| formula | space group | case | method | remark | result | experiment |
|---|---|---|---|---|---|---|
| rhombohedral ScSbSe2Te | R3m | [1-100] axis strained uniaxially by +1.5% | r2SCAN+rVV10 | - | computed VBM–CBM gap 0.83 eV | - |
| monoclinic HfZr2TiO8 | Pm | - | HSE03 | - | computed VBM–CBM gap 4.66 eV | - |
| Sn3Ge6Si | R3m | -0.5% biaxial strain in the (0001) plane | DFT (LDA) | - | density of states within about 0.2 eV of the Fermi energy 0.040 states/eV per atom; strain energy 0.575 meV per atom; half-trace of the in-plane stress tensor (compression negative) -0.717 GPa | - |
| trigonal Mg2ZnO3 | P-3m1 | - | PBEsol+D3(BJ) | - | volume per atom 9.2 Å3/atom | - |
| orthorhombic Mn2AuAl | Pmmm | +0.75% (001) biaxial strain | PET-OMat-S (machine-learned potential) | - | strain energy 0.920 meV per atom; half-trace of the in-plane stress tensor (compression negative) 1.299 GPa | - |
| rhombohedral YSc2GaN4 | R-3m | fixed YSc2InN4 cell | MACE-MPA-0 (machine-learned potential) | - | B0 132 GPa | - |
| Os3NiSb3As5 | Pm | on the lattice of Fe3NiSb3As5 | DFT-r2SCAN | doubtful: the average over energy may be far from the value at the Fermi level itself, and can even change the other way | density of states within about 0.4 eV of the Fermi energy 0.230 states/eV per atom | - |
| monoclinic LiAgCO3 | Pm | - | MACE-MPA-0 (machine-learned potential) | - | lowest zone-center optical phonon frequency (negative if imaginary) 25.23 1/cm | - |
| Sr2HfSnO6 | P4/mmm | at 9 GPa | DFT (LDA) | - | unit cell dimension a 5.625 Å; unit cell dimension c 4.000 Å; ρ_calc 7.458 g cm⁻³; ⟨dNN⟩ 2.154 Å; minimum first-shell coordination distance d_min of O 1.984 Å; largest O–ligand distance in the first coordination shell 2.000 Å | - |
| HfTiSi2O8 | Pmmm | -4.5% biaxial strain in the (010) plane | DFT-PBEsol | - | electron band mass 0.69 m_0 | - |
| rhombohedral LuGa2AlS6 | R3 | +3% (0001) biaxial strain | MACE-MPA-0+D3(BJ) (machine-learned potential) | - | strain energy 17.67 meV per atom; half-trace of the in-plane stress tensor (compression negative) 4.772 GPa | - |
| tetragonal BaHfO2Cl2 | P4mm | - | DFT-PBE | - | electron band mass 0.76 m_0 | - |
| rhombohedral ordered Ta1.5Nb1.5Ge | R32 | [0001] axis strained uniaxially by -0.75% | DFT-PBE | - | density of states within about 0.2 eV of the Fermi energy 1.210 states/eV per atom | - |
| tetragonal ordered AlAs0.5Sb0.5 | P-4m2 | - | PBE+D3(BJ) | without LO-TO splitting | ω_max(Γ) 359 1/cm | - |
| tetragonal InGaAl2N4 | P-42m | - | DFT-HSE06 | - | computed minimum vertical band gap 3.151 eV | - |
| rhombohedral CuScTe2 | R-3m | - | DFT-PBEsol | - | ρ_calc 6.514 g cm⁻³; ⟨dNN⟩ 2.820 Å; unit cell dimension a 4.029 Å; unit cell dimension c 19.79 Å; mean distance between the scandium site and the 6 closest atoms 2.917 Å | - |
| orthorhombic PtSi | Pnma | - | DFT-PBEsol | - | unit cell dimension a 5.591 Å; b-axis length 3.608 Å; unit cell dimension c 5.928 Å; ρ_calc 12.40 g cm⁻³; ⟨dNN⟩ 2.426 Å; minimum first-shell coordination distance d_min of Pt 2.426 Å | a = 5.577, b = 3.587, c = 5.916 Å (diffraction, on the paper's own axes), density = 12.4 g/cm³ (MnP type) |
| tetragonal RuFeAl2 | P4/mmm | - | DFT-PBE | doubtful | magnetic moment 0.22 μ_B/atom | - |
| orthorhombic PtPdGeSi | Pmn21 | - | DFT-PBEsol | - | volume per atom 15.4 Å3/atom | - |
| ZnS | P3m1 | -3.6% biaxial strain in the (0001) plane | DFT-r2SCAN | - | volume per atom 18.6 Å3/atom | unstrained ZnS (P63mc): volume = 19.81 Å³/atom (diffraction) |
| cubic Sn2HfRuO6 | Fm-3m | fixed Pb2HfRuO6 cell | DFT-PBEsol | - | ⟨dNN⟩ 2.141 Å; mean distance between the tin site and the 12 closest atoms 2.841 Å | - |
| tetragonal CuSn3 | P4/mmm | - | DFT-PBEsol | - | ab-plane ρ × λ 7.386 10⁻¹⁶ Ω m²; ρ0λ along c 8.433 10⁻¹⁶ Ω m² | - |
| monoclinic Cr3Se4 | C2/m | -2% uniaxial strain along [010] | DFT-PBE | - | volume per atom 19.8 Å3/atom | - |
| HfSn2S6 | - | 2D sheet | HSE03 | - | computed VBM–CBM gap 1.64 eV | - |